Calculated properties

Ag3InO2 (R-3m, rhombohedral), under an applied pressure of 7.5 GPa by DFT (LDA) -> electronic density of states near the Fermi level (within about 0.2 eV) 0.189 states/eV per atom
BiPRu4 (P4mm, tetragonal) by DFT (r2SCAN) -> mean atomic volume 16.0 Å^3/atom
AlB3Sb4 (P-43m, cubic), strained +2.25% in shear between [001] and [110] by DFT (r2SCAN) (remark: doubtful: the gap is so narrow that the bands may be crossed or inverted) -> calculated minimum direct band gap 0.043 eV
In2NaSr (Fm-3m, cubic), -2.4% uniaxial strain parallel to [110] by DFT-PBE -> mean atomic volume 30.5 Å^3/atom
rock salt AgF, +2.4% [001] uniaxial strain, lateral dimensions fixed by PET-MAD-S 1.6 (machine-learned potential) -> min. optical phonon freq. at Γ (imag. as negative) 164.7 1/cm
MnPbO3 (R-3c), at 2.5 GPa by RPBE -> electronic density of states near the Fermi level (within about 0.2 eV) 0.264 states/eV per atom, spin polarization near the Fermi level 93.60 %, maximum local spin moment 2.561 μ_B
PdCoOS (R3m) by AM05 -> mean atomic volume 12.6 Å^3/atom
InGaAl3N5 (R3m), +2% biaxial strain in the (0001) plane, other dimensions held by MACE-MPA-0 (machine-learned potential) -> elastic strain energy 12.40 meV atom⁻¹, average in-plane stress (tensile positive) 8.144 GPa
Cr4OSe3Cl4 (Pmm2) by rev-vdW-DF2 -> maximum local spin moment 3.101 μ_B
AlGaN2 (P3m1, trigonal), -1.5% uniaxial strain parallel to [0001] by HSE06@PBE -> calculated E_gap 4.08 eV
beta′-AgZn (Pm-3m) by r2SCAN+D3(BJ) -> electronic density of states near the Fermi level (within about 0.2 eV) 0.240 states/eV per atom, average v_F 14.56 10⁵ m/s
AlGaNP (R3m, rhombohedral), under an applied pressure of 10 GPa by DFT-PBE (remark: without LO-TO splitting) -> ω_max(Γ) 704 1/cm
BrCsI2Pb perovskite (P4/mmm, tetragonal) by DFT (r2SCAN) -> conduction-band effective mass 0.19 m_0
Ag2CdGeSe4 (Aem2, orthorhombic) by PBE+D3(BJ) -> formation energy per atom -0.23 eV/atom
WMoN2 (P3m1), +1.2% biaxial strain in the (0001) plane by DFT (LDA) -> calculated E_gap 0.00 eV
perovskite O3SrV, non-spin-polarized by LDA (VWN) (remark: doubtful: it includes the strain energy of another functional's geometry) -> total energy referenced to the ferromagnetically initialised calculation -0.95 meV per V atom
InN4ScY2 (Cm, monoclinic) by DFT (r2SCAN) -> calculated minimum direct band gap 1.711 eV
GeS2, sheet, -0.8% biaxial strain in its plane by SevenNet-l3i5 (machine-learned potential) -> elastic strain energy 0.947 meV atom⁻¹, avg. in-plane σ_2D (tension > 0) -0.472 N/m
Nb4ZrN5 (R-3m) by DFT (LDA) -> formation energy per atom -1.58 eV/atom
Ba3OP2Zn (P4/mmm, tetragonal) by MACE-MPA-0 (machine-learned potential) -> elastic stiffness c44 4.38 GPa
spinel Hf3N4 by hybrid DFT (HSE06) -> calculated minimum direct band gap 2.083 eV [expt.: Hf3N4 (I-43d): band gap = 1.8 eV (at an unstated temperature, by x-ray absorption and emission)]
Ge4O8PbW (P2/m, monoclinic) by DFT-PBE -> electronic density of states near the Fermi level (within about 0.4 eV) 0.165 states/eV per atom
GeNiPd (P4/nmm, tetragonal) by DFT-PBE -> mean atomic volume 13.9 Å^3/atom
zinc blende TeZn by DFT-PBEsol (remark: without LO-TO splitting) -> ω_max(Γ) 181 1/cm [expt.: highest zone-centre phonon = 177 cm⁻¹ (zinc blende, single crystal, 300 K, off-resonance Raman)]
Cs2F6Ti (P-3m1, trigonal), +2.4% [1-100] uniaxial strain, lateral dimensions fixed by DFT (LDA) -> elastic strain energy 1.854 meV atom⁻¹, σ (uniaxial, tension positive) 1.442 GPa
Ga2PAs (Cm), +1.2% biaxial strain in the (010) plane by DFT-PBEsol -> elastic strain energy 2.869 meV atom⁻¹, average in-plane stress (tensile positive) 1.894 GPa
AlInPSb (P3m1, trigonal), ε_biax = +2.25% in the (11-20) plane, all other strains zero by DFT-PBEsol -> min. optical phonon freq. at Γ (imag. as negative) 49.50 1/cm
Co3O6PdPt2 (C2/m, monoclinic), under an applied pressure of 16 GPa by PET-OMat-S (machine-learned potential) -> mean atomic volume 9.7 Å^3/atom
In2AlP3 (P3m1), +2% biaxial strain in the (11-20) plane by GFN1-xTB (tight binding) -> elastic strain energy 7.177 meV atom⁻¹, average in-plane stress (tensile positive) 2.334 GPa
Al2CuTi3 (P2/m, monoclinic) by DFT-PBE -> calculated E_gap 0.00 eV
MnZn3 (P4/mmm, tetragonal), (001) in-plane biaxial strain of -0.8% by DFT-PBEsol -> net magnetization 0.00 μB/atom
MoSTe (R3m, rhombohedral) by TASK -> calculated minimum direct band gap 1.663 eV